Simulation summary

Formula, Symmetry, Functional, Result, measured
C8H24N4O20P4, P-1, r²SCAN+rVV10 shifted to the HSE06 gap, long-wavelength refractive index 1.55; ε∞ 2.41; refractive index at 589 nm 1.56; optical anisotropy Δn in the long-wavelength limit 0.034; birefringence (λ = 589 nm) 0.035; Abbe value 76, -
Bi2O5P, C2/c, r²SCAN shifted to the HSE06 gap, "long-wavelength refractive index 2.16; ε∞ 4.68; refractive index at 589 nm 2.41; optical anisotropy Δn in the long-wavelength limit 0.364; birefringence (λ = 589 nm) 0.813; E_onset (direct absorption, α = 1/μm) 2.39 eV", -
PuNaCsO3, P2_1/m, r²SCAN shifted to the HSE06 gap, long-wavelength refractive index 1.85; ε∞ 3.43; refractive index at 589 nm 1.92; optical anisotropy Δn in the long-wavelength limit 0.184; birefringence (λ = 589 nm) 0.249; Abbe value 11, -
ScGdH2Cl4, P-6m2, r²SCAN+rVV10 shifted to the HSE06 gap, long-wavelength refractive index 2.05; ε∞ 4.18; refractive index at 589 nm 2.11; optical anisotropy Δn in the long-wavelength limit 0.158; birefringence (λ = 589 nm) 0.190; Abbe value 23, -
FeMn5MgO12, P1, r²SCAN+U+rVV10 shifted to the HSE06 gap, "long-wavelength refractive index 2.31; ε∞ 5.35; refractive index at 589 nm 2.45; optical anisotropy Δn in the long-wavelength limit 0.397; birefringence (λ = 589 nm) 0.464; E_onset (direct absorption, α = 1/μm) 2.61 eV", -
Ni(NH3)4(NO2)2, C2/m, r²SCAN+U+rVV10 shifted to the HSE06 gap, long-wavelength refractive index 1.63; ε∞ 2.66; refractive index at 589 nm 1.65; optical anisotropy Δn in the long-wavelength limit 0.252; birefringence (λ = 589 nm) 0.277; Abbe value 37, Ni(NH3)4(NO2)2 (phase not stated): refractive index 1.491 (least principal value)
ordered BaI0.5Cl1.5, P-4m2, r²SCAN+rVV10 shifted to the HSE06 gap, long-wavelength refractive index 1.77; ε∞ 3.12; refractive index at 589 nm 1.80; optical anisotropy Δn in the long-wavelength limit 0.007; birefringence (λ = 589 nm) 0.007; Abbe value 36, -
KSbSeS, P-1, r²SCAN+rVV10 shifted to the HSE06 gap, "long-wavelength refractive index 2.54; ε∞ 6.43; refractive index at 589 nm 2.96; optical anisotropy Δn in the long-wavelength limit 0.648; birefringence (λ = 589 nm) 1.048; E_onset (direct absorption, α = 1/μm) 2.11 eV", -
NpRb2O3, Cmc2_1, r²SCAN shifted to the HSE06 gap, long-wavelength refractive index 1.81; ε∞ 3.28; refractive index at 589 nm 1.87; optical anisotropy Δn in the long-wavelength limit 0.197; birefringence (λ = 589 nm) 0.277; Abbe value 14, -
CrLiNa2Br6, R3, r²SCAN+U+rVV10 shifted to the HSE06 gap, long-wavelength refractive index 1.85; ε∞ 3.43; refractive index at 589 nm 1.92; optical anisotropy Δn in the long-wavelength limit 0.017; birefringence (λ = 589 nm) 0.023; Abbe value 14, -
AuF2, Cmce, r²SCAN+rVV10 shifted to the HSE06 gap, "long-wavelength refractive index 2.32; ε∞ 5.37; refractive index at 589 nm 2.90; optical anisotropy Δn in the long-wavelength limit 0.918; birefringence (λ = 589 nm) 1.697; E_onset (direct absorption, α = 1/μm) 2.50 eV", -
cubic SrF2, Fm-3m, r²SCAN shifted to the HSE06 gap, "long-wavelength refractive index 1.46; ε∞ 2.13; refractive index at 589 nm 1.46; Abbe value 110; E_onset (direct absorption, α = 1/μm) 9.12 eV; calculated excess of the optical onset over the energy gap 0.10 eV", "refractive index 1.4367 (at 656.2 nm, 288 K), electronic permittivity 2.07 (on a single crystal)"